| Crystal | Space group | System | Functional | Result | expt. |
|---|---|---|---|---|---|
| Os3Tc9Th4La2 | R-3m, no. 166 | - | DFT (PBE) | ΔEf -0.1 eV atom⁻¹ | - |
| HfN/HfO2 (2.1 nm)/SiO2 (0.5 nm) with 3 N in the oxygen plane | - | - | DFT (PBEsol) | ideal work of adhesion 8.56 J m-2 | - |
| CuLa3GeSe7 | P6_3, no. 173 | - | hybrid DFT (HSE06) | calculated band gap Eg 2.2 eV | band gap 2.0 eV (hexagonal, approximate value) |
| AgPt8Mg | C2/m, no. 12 | - | DFT (PBE) | magnetic moment per atom 0.0 Bohr magnetons per atom | - |
| Zn-doped GaAs (10^19.4 cm⁻³) grown at 900 °C with an anion share of 0.8 | - | - | Our DFT code (r2SCAN) | log10 hole carrier concentration (cm-3) 19.40; acceptor ionization energy 0.0222 eV; log10 dopant solubility [cm^-3] 20.64; supersaturation (μ − μ_sat) -0.680 eV | - |
| LaGeSi | I4_1md, no. 109 | - | DFT (PBEsol) | magnetic moment per atom 0.0 Bohr magnetons per atom | - |
| ScTlS2 | P-3m1, no. 164 | - | r2SCAN+rVV10 | ΔEf -1.6 eV atom⁻¹ | - |
| barium disilicide (BaSi2) | Cmmm, no. 65 | - | DFT (PBE) | magnetic moment per atom 0.0 Bohr magnetons per atom | - |
| GaPtLa | P-62m, no. 189 | - | BEEF-vdW | atomic volume 23 Å3/atom | - |
| +0.42%-strained Si with Ga concentration 1.5×10¹³ cm⁻³ | - | - | effective-mass theory with HSE06 parameters and dopant level, in ionisation statistics | freeze-out temperature Tf 53.3 K | - |
| defect chalcopyrite zinc aluminum selenide | - | - | DFT (r2SCAN) | density 4.27 g/cm^3; ΔE vs. competing phases -30 meV/atom; cohesion energy 3.67 eV atom⁻¹ | density 4.37 g/cm³ (chalcopyrite type) |
| ZrO2: monoclinic ZrO2 with 1 Cl, 1 Nb and 1 O added, and 1 Zr removed, structure dcb401 | - | - | Our DFT code (PBEsol) | ΔE vs. initial structure -0.05 eV | - |
| PtNa2O2 | Immm, no. 71 | (0 1 1) slab | DFT (r2SCAN) | specific surface energy 0.6 J m-2 | - |
| hexagonal GaInO3 | - | - | hybrid DFT (HSE06) | atomic volume 11 Å3/atom | volume 11.42 Å³/atom (diffraction) |
| Cd defect in 1e17 cm⁻³ doped Ga18In18N36 of thickness 600 nm | - | - | VASP (PBE) | defect energy level relative to the valence band maximum 0.2221 eV; log10 of the nonradiative SRH lifetime -4.63 s; photovoltaic conversion efficiency 21.1 % | - |
| powellite (calcium molybdate) | - | - | DFT (r2SCAN) | self-trapping energy EST for electrons 0.70 eV; depth of the electron polaron state below the conduction band minimum 1.69 eV; depth of the self-trapped electron level on Mo 1.69 eV | - |